DFT (r2SCAN) predicts that K$_{4}$SnSb$_{2}$F$_{14}$ (P$\bar{1}$, #2) has a centre of the most intense infrared absorption band of 355 cm-1, an intensity of the strongest IR band of 751 km/mol, a summed IR intensity ΣI_IR of 4394 km/mol and a highest polar LO phonon frequency of 582 cm-1. hybrid DFT (HSE06) gives FeAl2TeO8 (Cmmm) an electronic part of the relative permittivity (ε$_{el}$) of 4.67, a refractive index n of 2.16, a birefringence δ of 0.352, an electronic zero-frequency reflectivity R(0) of 0.135 and an electronic dipole polarizability of 15.0 Å³ per formula unit. DFT (r2SCAN) gives AgCrGeSe$_{3}$ (Cmcm, #63) (remark: has imaginary modes; without LO-TO splitting) a highest-frequency Γ mode without LO–TO splitting of 282 cm-1. PBEsol + SOC predicts that Pd2Sn (Pnma) has a λ of 0.35, a relative contribution of the three lowest phonon branches to λ of 29 %, a superconducting transition temperature of 0.00 K, an anisotropic T$_{c}$ of 0.00 K, a phonon-enhanced Sommerfeld coefficient of 3.7 mJ/(K² mol of formula units) and a total DOS at the Fermi level (both spins) of 0.39 per eV per atom. In the lab, Pd2Sn (Pnma) shows a superconducting temperature of 0.41 K (C37). HSE06 + SOC predicts that conduction-band electrons in BaAg$_{2}$SnSe$_{3}$S (P1, #1) has a largest ratio of power factor to scattering time at room temperature of 4.5 ×10¹⁰ W/(m K² s), a largest ratio of power factor to scattering time at 600 K of 13 ×10¹⁰ W/(m K² s) and a largest ratio of power factor to scattering time at 900 K of 16 ×10¹⁰ W/(m K² s). HSE06 + SOC gives electrons in CuH10C10P2O2I (C2) a Seebeck coefficient at 600 K and a carrier concentration of 1e+18 cm⁻³ of -712 μV K⁻¹, a Seebeck coefficient at 600 K and a carrier concentration of 1e+19 cm⁻³ of -514 μV K⁻¹, a Seebeck coefficient at 600 K and a carrier concentration of 1e+20 cm⁻³ of -315 μV K⁻¹ and a Seebeck coefficient at 600 K and a carrier concentration of 1e+21 cm⁻³ of -116 μV K⁻¹. r2SCAN + SOC predicts that hole carriers in Ba$_{2}$Nb$_{2}$O$_{7}$ (C2/m, #12) has a Seebeck coefficient at room temperature and a carrier concentration of 1e+18 cm⁻³ of 689 μV K⁻¹, a Seebeck coefficient at room temperature and a carrier concentration of 1e+19 cm⁻³ of 491 μV K⁻¹, a Seebeck coefficient at room temperature and a carrier concentration of 1e+20 cm⁻³ of 295 μV K⁻¹ and a Seebeck coefficient at room temperature and a carrier concentration of 1e+21 cm⁻³ of 114 μV K⁻¹. r2SCAN + SOC predicts that hole carriers in K$_{3}$HSe$_{2}$O$_{8}$ (C2/c, #15) (remark: The holes are so heavy that they may hop rather than move in bands, which the calculation assumes) has a Seebeck coefficient at room temperature and a carrier concentration of 1e+18 cm⁻³ of 692 μV K⁻¹, a Seebeck coefficient at room temperature and a carrier concentration of 1e+19 cm⁻³ of 494 μV K⁻¹, a Seebeck coefficient at room temperature and a carrier concentration of 1e+20 cm⁻³ of 297 μV K⁻¹ and a Seebeck coefficient at room temperature and a carrier concentration of 1e+21 cm⁻³ of 116 μV K⁻¹. DFT (r2SCAN) gives BaGe$_{2}$P$_{2}$ (P4$_{2}$mc, #105) (remark: signs depend on the cell's orientation) a piezoelectric matrix element d$_{15}$ (strain-charge form) of -1.8 pC/N, a piezoelectric matrix element d$_{31}$ (strain-charge form) of 0.0 pC/N and a piezoelectric matrix element d$_{33}$ (strain-charge form) of 0.3 pC/N. DFT (PBEsol) gives DyRu₄B₄ (I4₁/acd, #142) a superconducting critical temperature T$_{c}$ at μ* = 0.10 without 4f magnetic moments of 9.0 K and a superconducting critical temperature T$_{c}$ at μ* = 0.16 without 4f magnetic moments of 4.8 K. r2SCAN+U and HSE06 gives CoGaCrO$_{4}$ (P4$_{1}$22, #91) a highest longitudinal piezoelectric constant e of 0.00 C m⁻², a max. longitudinal piezo coefficient d of 0.0 pC/N, a largest shear piezoelectric strain coefficient of 0.0 pC/N, a magnitude of the hydrostatic piezoelectric coefficient d$_{h}$ of 0.0 pC/N, a largest longitudinal open-circuit electric field per unit uniaxial stress of 0.0 mV m/N and a maximum thickness-mode electromechanical coupling coefficient k_t² of 0.0 %. DFT (r2SCAN) gives Mg (Im$\bar{3}$m, #229) a resistivity temperature coefficient α at room temperature of 0.35 % per K, a ρ(77 K) of 1.3 micro-ohm cm, a lowest 8 nm nanowire resistivity among the three axes at room temperature of 17 micro-ohm cm, a 300 K current-weighted mean free path of conduction electrons of 16 nm, a τ$_{Drude}$ (300 K) of 11 fs and a Wiedemann–Franz electronic thermal conductivity at room temperature of 110 W/m·K. r2SCAN+rVV10 gives AgIn$_{5}$Te$_{8}$ (P$\bar{4}$2m, #111) (temp. 300 K) a phononic part of the thermal conductivity for heat flow along the crystallographic a axis of 2.2 W/m·K, a lattice thermal conductivity along [010] of 2.2 W/m·K and a c-axis phonon thermal conductivity k$_{ph}$ of 1.1 W/m·K. In experiments on it, the thermal conductivity is 1.08 W/(m K) (polycrystal, 295 K, laser flash). DFT (r2SCAN) predicts that Mg$_{6}$PdO$_{8}$ (Fm$\bar{3}$m, #225) has an electron–LO-phonon coupling constant α$_{e}$ of 2.04, a polaronic binding energy of a conduction electron of 161 meV, an electron polaron effective mass of 1.3 m_e, a hole Fröhlich parameter α$_{h}$ of 6.65 and a mean LO phonon frequency ω$_{LO}$ of 77 meV. DFT (r2SCAN) gives ilmenite KSbO$_{3}$ (temp. 300 K) a phonon frequency below which 50% of the heat is carried of 66 cm-1 and a phonon frequency below which 90% of the heat is carried of 197 cm-1. DFT (r2SCAN) predicts that NdTaO4 (P2/c) (at 300 K) has a force from third-order IFCs as % of that from second-order IFCs at classical thermal displacements of 14, a percent 4-phonon contribution to τ⁻¹ of heat-carrying phonons of 4 and a coherences' conductivity κ$_{C}$ as a percentage of total lattice thermal conductivity of 4. DFT (PBEsol) gives orthorhombic perovskite GdGaO$_{3}$ (remark: without LO-TO splitting) a highest-frequency Γ mode without LO–TO splitting of 653 cm-1. DFT (r2SCAN) gives C14 Laves phase ThTc$_{2}$ an average self-force constant of Th of 128 N/m and an average self-force constant of Tc of 142 N/m. r2SCAN+rVV10 and r2SCAN gives ZnAl$_{4}$S$_{7}$ (Pmn2$_{1}$, #31) a stiffness matrix element C$_{44}$ of 15.1 GPa, a stiffness matrix element C$_{55}$ of 22.0 GPa and a stiffness matrix element C$_{66}$ of 10.9 GPa. r2SCAN+U gives brownmillerite Ca$_{2}$Cr$_{2}$O$_{5}$ (temp. 300 K) a force from third-order IFCs as % of that from second-order IFCs at classical thermal displacements of 15, a percent 4-phonon contribution to τ⁻¹ of heat-carrying phonons of 13 and a coherences' conductivity κ$_{C}$ as a percentage of total lattice thermal conductivity of 20. DFT (r2SCAN) predicts that CuAu-I GaAlAs$_{2}$ has a hole polaron binding energy (Fröhlich model) of 9 meV and a Fröhlich polaron binding energy E$_{p}$ (electron) of 5 meV. DFT (r2SCAN) gives Sr$_{9}$Cu$_{2}$Zn$_{4}$O$_{14}$ (C2/m, #12) (temp. 300 K) a phonon frequency below which 50% of the heat is carried of 52 cm-1 and a phonon frequency below which 90% of the heat is carried of 134 cm-1. DFT (r2SCAN) gives HfCuSn (P6$_{3}$mc, #186) a percentage change in lattice constant a for a volume change of 1% of 0.26 and a percent expansion of the c axis for 1% volume expansion of 0.48. r2SCAN+U predicts that Ag$_{2}$NiF$_{6}$ (P4$_{2}$/mnm, #136) (remark: has imaginary modes; may be too low, without LO-TO splitting) has a highest lattice vibrational frequency of 498 cm-1.